Computed values

When Ga6 S7 (P$\bar{3}$m1) is calculated with DD-RSH-CAM with spin-orbit coupling, the theoretical band gap is 2.00 eV.
When Au1 S1 Tl1 (Cmcm) is calculated with vdW-DF-cx, the theoretical band gap is 0.43 eV.
We ran GW (G0W0 from r2SCAN) on NaNb2O4Br3 (Cmm2) (start: r²SCAN) and found that its theoretical band gap is 3.05 eV.
When cadmium orthogermanate (I4/mmm) is calculated with HSE06 hybrid DFT, the theoretical band gap is 2.38 eV. Measurements on Cd2GeO4 (amorphous) find an optical gap of 3.4 eV.
We ran HSE06 hybrid DFT on Cl4 Ga2 Te3 Zn2 (P1) and found that its theoretical band gap is 3.41 eV.
We ran DFT (PBEsol) on Ba1 Nb2 O5 (I4$_1$/amd) and found that its theoretical band gap is 0.00 eV.
We ran HSE06 hybrid DFT on Cu1 La2 N4 Ta1 (P4/mmm) and found that its theoretical band gap is 0.66 eV.
We ran HSE06 hybrid DFT on Mo1 O4 Sn1 (I4$_1$/a) and found that its theoretical band gap is 2.23 eV.
When NaSrAsTe3 (P1) is calculated with r2SCAN+rVV10, the theoretical band gap is 1.38 eV.
We ran HSE06 hybrid DFT on C4 Co1 Na1 O4 (P$\bar{4}$3m) and found that its theoretical band gap is 5.39 eV.
When Au1 Cs2 Na1 O2 (Ibam) is calculated with r2SCAN meta-GGA, the theoretical band gap is 1.19 eV.
When Pd3TlH (Pm-3m) is calculated with r2SCAN meta-GGA, the theoretical band gap is 0.00 eV.
We ran HSE06 hybrid DFT on Mg1 Te2 Zn1 (P$\bar{4}$m2) and found that its theoretical band gap is 2.55 eV.
We ran r2SCAN meta-GGA on Ru1 Si2 Th1 (Cmcm) and found that its theoretical band gap is 0.00 eV.
When Al1 Ca1 H6 Na1 (F$\bar{4}$3m) is calculated with QSGW, the theoretical band gap is 5.47 eV.
We ran HSE06 hybrid DFT on Ag3 Nb1 O14 P3 Sb1 (Cc) and found that its theoretical band gap is 2.78 eV.
We ran GW (G0W0 from r2SCAN) on orthorhombic tin monosulfide (Pnma) and found that its theoretical band gap is 1.27 eV. In the lab, it shows a band gap of 1.08 eV (300 K, optical absorption).
When Hg3(BO3)Cl (R3m) is calculated with HSE06 hybrid DFT, the theoretical band gap is 3.03 eV.
When Al1 F3 H3 K2 Li1 (R3m) is calculated with r2SCAN+rVV10, the theoretical band gap is 5.29 eV.
We ran r2SCAN+rVV10 on BiBr (C2/m) and found that its theoretical band gap is 0.62 eV.
We ran HSE06 hybrid DFT on perovskite barium zirconium sulfide and found that its theoretical band gap is 1.82 eV. When it is measured, the band gap is 1.81 eV (distorted perovskite, ceramic, 300 K, photoluminescence).
When cesium hexafluorogermanate (Fm$\bar{3}$m) is calculated with HSE06 hybrid DFT, the theoretical band gap is 8.74 eV.
When Be1 H1 Li2 Sb1 (R3m) is calculated with HSE06 hybrid DFT, the theoretical band gap is 1.99 eV.
When chalcopyrite CuGaS2 (I-42d) is calculated with HSE06 hybrid DFT, the theoretical band gap is 2.20 eV. Experiment gives it a band gap of 2.33 eV.